[WC] MnCoPt3Ni3 [P-4m2], -2.25% biaxial strain in the (001) plane, other dimensions held: net magnetization = 0.00 μ_B/atom
[PBE+U] Ba2NiReO6 [Fm-3m, #225]: largest local magnetic moment (spin contribution) = 1.820 μB [observed: Ba2NiReO6 (six-layer hexagonal, P3m1): ordered moment = 1.6 μB (for Ni, along c, neutron powder diffraction)]
[DFT (LDA)] 8H-ZnS [P63mc, #186]: computed minimum vertical band gap = 2.393 eV [observed: band gap = 3.83 eV (8H)]
[DFT (r2SCAN)] Ti [P6/mmm, #191]: cell volume per atom = 17.0 A^3/atom [observed: Ti (P63/mmc): volume = 17.66 Å³/atom (diffraction)]